DFT results

## Ti3Ir2ZnGa2Al (Amm2)
SevenNet-0 (machine-learned potential) results
bulk modulus K: 127 GPa

## KYS2 (R-3m)
r²SCAN results
V/N: 26 Å^3/atom
experimental value: volume = 25.54 Å³/atom (293 K, diffraction)

## Zn3SSe2 (I-4m2)
B3LYP results
theoretical lowest direct bandgap: 2.927 eV

## In5SnSb3Te (P1), -1.2% [010] uniaxial strain
GGA-PBEsol results
theoretical bandgap energy: 0.0 eV